B2 MnPd, (111) in-plane biaxial strain of -3% | PBEsol (remark: not the ground state) | volume 13.9 Å³ per atom [expt.: unstrained MnPd (Pm-3m): volume 15.63 Å³/atom (diffraction)]
InB$_3$P$_4$ (Cm) | PBEsol | volume 18.1 Å³ per atom
Fe$_3$Ni$_7$ (C2/m) | r2SCAN | volume 10.9 Å³ per atom
Sc2YS (R-3m) | SCAN | volume 23.9 Å³ per atom
Zr3Ti3CoSeS (P-6) | HSE06 | volume 16.5 Å³ per atom
Nd$_2$MnReGe$_2$ (P-4m2) | PBEsol | volume 19.8 Å³ per atom
V$_2$Fe (P-3m1) | SOGGA11 | volume 12.9 Å³ per atom
Cs2AgAuS2 (P-6m2), P-6m2 order with 50% unlike pairs | PBEsol | volume 28.1 Å³ per atom
C$_8$H$_2$Cl$_4$O$_4$ (C2/m) | rVV10 | volume 14.0 Å³ per atom
Sn$_5$S$_2$Se$_2$Te (R3m) | PET-OMat-S (machine-learned potential) | volume 27.7 Å³ per atom
CH$_4$N$_2$Se (Pnma) | r2SCAN+D3(BJ) | volume 11.7 Å³ per atom
SrPt$_2$AlGe (P4/nmm) | r2SCAN | volume 19.7 Å³ per atom
VHg$_5$Ag$_2$ (I4/mmm) | r2SCAN | volume 20.1 Å³ per atom
PbGeSi (P-3m1) | r2SCAN | volume 26.7 Å³ per atom
RuSn2 (I4/mcm) | HSE06 | volume 19.3 Å³ per atom [expt.: volume 19.37 Å³/atom (diffraction)]
In2Ga2STe5 (Cm) | r2SCAN | volume 33.0 Å³ per atom